scandium aluminum nitride (Sc₂AlN₃) (space group #164) was studied in r2SCAN, where its V/N equals 10.3 Å3/atom.

Within MACE-MPA-0 (machine-learned potential), intermetallic RuNiAl₄ (space group #166) is found to have a V/N of 16.2 Å3/atom.

Within MACE-MPA-0 (machine-learned potential), ZnSO4 (space group F-43m) (at 1.5 GPa) is found to have a V/N of 20.1 Å3/atom. As measured, ZnSO4 (Pnma) at ambient pressure has a volume of 11.55 Å³/atom (diffraction).

ZrOSe (space group #115) was studied in PBEsol, where its V/N equals 21.1 Å3/atom.

Within SevenNet-l3i5 (machine-learned potential), intermetallic AuCu₅Sn₆ (space group #164) (at 4 GPa) is found to have a V/N of 19.1 Å3/atom.

Ni2AsSb (space group Cm) was studied in PET-OMat-S (machine-learned potential), where its V/N equals 16.0 Å3/atom.

ordered In₀.₈Al₀.₂N (space group #166) was studied in PBEsol, where its V/N equals 11.7 Å3/atom.

Within PBE+D3(BJ), NbSSe (space group P-6m2) (+3% uniaxial strain along [0001]) is found to have a V/N of 19.8 Å3/atom.

Within PET-MAD-S 1.6 (machine-learned potential), ZrGeSi (space group #43) is found to have a V/N of 17.5 Å3/atom.

Within r2SCAN, intermetallic Ti₂Nb₃Mo₃ (space group #25) is found to have a V/N of 16.6 Å3/atom.

Within LDA, lithium indium oxide (LiInO₂) (space group #166) is found to have a V/N of 10.5 Å3/atom.

Within PBEsol, ReSnS₂Te₂ (space group #44) (+0.5% biaxial strain in the (100) plane) is found to have a V/N of 27.5 Å3/atom.

Within PBEsol, ordered Sn₀.₅Ge₀.₅ (space group #119) (+2.4% biaxial strain in the (001) plane) is found to have a V/N of 29.3 Å3/atom.

Within PBE, iridium silicide (Ir₃Si) (space group #221) is found to have a V/N of 14.1 Å3/atom.

zirconia (ZrO₂) (space group #137) was studied in WC, where its V/N equals 11.1 Å3/atom. Experiment gives it a volume of 11.13 Å³/atom (diffraction).

Within PBEsol, cubic trivanadium silicide (+0.5% biaxial strain in the (111) plane) is found to have a V/N of 12.6 Å3/atom. When unstrained V3Si (Pm-3n) is measured, the volume is 13.03 Å³/atom (diffraction).

Pb2ZrSnO6 (space group P4mm) (-0.5% biaxial strain in the (110) plane) was studied in PBEsol, where its V/N equals 14.0 Å3/atom.

Within SevenNet-0+D3(BJ) (machine-learned potential), Sc₂Sb₂Se₃Te₃ (space group #8) is found to have a V/N of 27.5 Å3/atom.

Within r2SCAN, Zn4SnSiO8 (space group I-4) is found to have a V/N of 12.3 Å3/atom.

Within PBEsol, GaAsP2Se6 (space group P21) (-1% biaxial strain in the (100) plane) is found to have a V/N of 23.4 Å3/atom.

Within PBEsol, Pt2Ni2GeSi3 (space group Pm) (+0.8% biaxial strain in the (100) plane) is found to have a V/N of 14.0 Å3/atom.

ordered Ti₀.₅Hf₀.₅Se₂ (space group #164) was studied in rev-vdW-DF2, where its V/N equals 23.1 Å3/atom.

Within SCAN, CsCl-type YRh is found to have a V/N of 19.8 Å3/atom. As measured, it has a volume of 19.77 Å³/atom (diffraction).

Within SevenNet-l3i5 (machine-learned potential), ordered Cd₀.₅Zn₀.₅S (space group #115) (+0.5% biaxial strain in the (110) plane) is found to have a V/N of 23.1 Å3/atom.

scandium barium nickel oxide (ScBa₂Ni₃O₇) (space group #47) (at 8 GPa) was studied in PET-OMat-S (machine-learned potential), where its V/N equals 12.4 Å3/atom.

ilmenite-type manganese metagermanate (space group #148) (-1% uniaxial strain along [0001]) was studied in PET-OMat-S (machine-learned potential), where its V/N equals 10.9 Å3/atom. In experiments on unstrained MnGeO3 (Pbca), the volume is 12.20 Å³/atom (diffraction).

Within PET-OMat-S+D3(BJ) (machine-learned potential), GaSe (space group P-6m2) is found to have a V/N of 24.5 Å3/atom. Experimentally, it has a volume of 24.14 Å³/atom (diffraction).

Within PET-OMat-S (machine-learned potential), Zn₃SeTe₂ (space group #71) is found to have a V/N of 22.6 Å3/atom.

Within r2SCAN, ZrWC2 (space group Pmm2) (-2% uniaxial strain along [001]) is found to have a V/N of 11.8 Å3/atom.

Within WC, lead hafnium niobium oxide (Pb₃HfNb₂O₉) (space group #65) (+0.5% biaxial strain in the (001) plane) is found to have a V/N of 13.6 Å3/atom.

Within CHGNet 0.3.0 (machine-learned potential), ordered Hf₀.₅Ti₀.₅S₂ (space group #119) (at 5 GPa) is found to have a V/N of 19.4 Å3/atom.

Within PET-OMat-S (machine-learned potential), NiAs-type platinum monobismuthide (space group #194) is found to have a V/N of 23.6 Å3/atom. Experiment gives it a volume of 22.13 Å³/atom (diffraction).